First-principles data

DFT-HSE06 run on Be2Al2Si2P5N (P1) finished: calculated minimum direct energy gap = 1.837 eV
DFT-PBEsol run on ScCuIn (P6_3/mmc, no. 194) finished: mean atomic volume = 18.2 Å^3/atom
DFT-r2SCAN run on CdPtNiZn (I-4m2, no. 119) finished: e-ph resistivity at 300 K (I ∥ ab) = 6.775 μΩ cm, phonon-limited electrical resistivity ρc at 300 K = 3.480 μΩ cm, λe-ph = 0.178, electronic mean free path at T = 300 K = 21.32 nm
DFT-PBEsol run on Y2Se3 (R-3c) finished: elastic constant C13 = 50.10 GPa, elastic constant C33 = 85.49 GPa, elastic constant C44 = 25.71 GPa, Poisson's ratio from the Hill-averaged bulk and shear moduli = 0.358, speed of sound (longitudinal, polycrystalline) = 4.299 km/s, polycrystalline transverse sound velocity = 2.021 km/s
DFT-r2SCAN run on PtGe2 (Pnnm, no. 58) finished: formation energy per atom = -0.32 eV atom⁻¹
TM run on α-Ti, +2.4% equibiaxial strain in (10-10) finished: mean atomic volume = 17.6 Å^3/atom [expt.: unstrained Ti (P63/mmc): volume 17.64 Å³/atom (diffraction)]
rev-vdW-DF2 run on YSc3Al4Sn4 (Cm, no. 8) (remark: doubtful: it includes the strain energy of another functional's geometry) finished: formation energy per atom = -0.41 eV atom⁻¹
DFT-PBEsol run on AuNbF6 (Fm-3m, no. 225) finished: static dielectric constant κ = 7.4
DFT-HSE06 run on In2AlAsSb2 (P3m1, no. 156), +1% equibiaxial strain in (0001) finished: calculated band gap = 0.20 eV
DFT-r2SCAN run on B3PAsSb (P3m1, no. 156), uniaxial strain ∥ [0001]: +1.6%, transverse dimensions constant finished: E_strain = 3.701 meV per atom, applied uniaxial stress (σ > 0 for tension) = 5.141 GPa
SevenNet-0 (machine-learned potential) run on Ti3W2V (P4/mmm, no. 123) (remark: not the ground state) finished: mean atomic volume = 15.7 Å^3/atom
DFT-r2SCAN run on RbKAg2Se2 (P-3m1) finished: directionally averaged hole effective mass (harmonic mean) = 0.165 m_0
vdW-DF-cx run on SrBi2O4 (C2/m, no. 12), ε_[001] = +2%, uniaxial finished: calculated band gap = 2.65 eV
DFT (LDA) run on SnHfO3 (R3m, no. 160) finished: mean atomic volume = 13.8 Å^3/atom
DFT-HSE06 run on L21 Co2MnGa, +1% equibiaxial strain in (111) (remark: doubtful; without LO-TO splitting) finished: top zone-centre optical mode = 253 1/cm [expt.: Co2MnGa (Fm-3m): highest zone-centre phonon 260 cm⁻¹ (film, room-temperature infrared reflectance and transmittance)]
DFT-PBEsol run on Pd2CuAl3 (P-3m1, no. 164) finished: ρλ along the c-axis = 16.03 10⁻¹⁶ Ω m²
DFT-PBEsol run on ZnAg (I4_1/amd, no. 141) finished: DOS within ~0.2 eV of EF = 0.176 states/eV per atom, mean Fermi speed = 12.91 10⁵ m/s, free-carrier plasma energy averaged over all directions = 8.070 eV, in-plane Drude plasma frequency = 8.974 eV, Drude plasma energy ħω_p along the c axis = 5.857 eV, ⟨ρλ⟩ (orientational average) = 10.73 10⁻¹⁶ Ω m²
DFT-HSE06 run on perovskite KTaO3, ε_[111] = +2%, uniaxial finished: mean atomic volume = 12.8 Å^3/atom [expt.: unstrained KTaO3 (Pm-3m): volume 12.69 Å³/atom (298 K, diffraction)]
DFT-r2SCAN run on In2GaSb3 (Cmc21) (remark: without LO-TO splitting) finished: top zone-centre optical mode = 209 1/cm
PET-MAD-S 1.6 (machine-learned potential) run on TaPt5 (Cmmm, no. 65) (remark: without LO-TO splitting) finished: top zone-centre optical mode = 173 1/cm
MACE-MPA-0 (machine-learned potential) run on AgCu2SbTe4 (I-42m), +1.5% biaxial strain in the (110) plane, other dimensions held finished: E_strain = 3.843 meV per atom, average of the two in-plane principal stresses (tension taken as positive) = 1.305 GPa
DFT-PBEsol run on Zr4CN3 (Pmmm, no. 47) finished: mean atomic volume = 12.0 Å^3/atom
DFT-r2SCAN run on CsNaIn2Si2 (P4mm, no. 99) finished: mean atomic volume = 30.9 Å^3/atom
BEEF-vdW run on HfTaIn4 (P4/mmm, no. 123) finished: mean atomic volume = 23.2 Å^3/atom
DFT-PBEsol run on SnGe (Pmma), at 2 GPa finished: DOS within ~0.2 eV of EF = 0.085 states/eV per atom
SCAN+rVV10 run on Tl6WO12 (R-3, no. 148) (remark: doubtful: it includes the strain energy of another functional's geometry) finished: formation energy per atom = -1.13 eV atom⁻¹
revTPSS run on Na2MgHgF6 (R3, no. 146), ε_[1-100] = +0.5%, uniaxial finished: calculated minimum direct energy gap = 3.257 eV
MACE-MPA-0 (machine-learned potential) run on Rh2ZnMg (P4/mmm, no. 123) finished: lowest zone-center optical phonon frequency (negative if imaginary) = 121.0 1/cm
DFT-r2SCAN run on Mg3Y3IrSi2 (P-62m, no. 189) finished: e-ph resistivity at 300 K (I ∥ ab) = 36.08 μΩ cm, phonon-limited electrical resistivity ρc at 300 K = 50.24 μΩ cm, λe-ph = 0.285, electronic mean free path at T = 300 K = 7.092 nm
vdW-DF2 run on Ca3ZnN2O (P4/mmm, no. 123) finished: electron effective mass m* = 1.10 m_0
DFT-HSE06 run on RbCuO2 (Cmcm) finished: calculated band gap = 3.05 eV
GFN1-xTB (tight binding) run on PtTiNb2S8 (P3m1, no. 156), -1.2% equibiaxial strain in (0001) (remark: doubtful: it relaxed to a cell whose proportions differ from the given one's by over 8%) finished: mean atomic volume = 15.9 Å^3/atom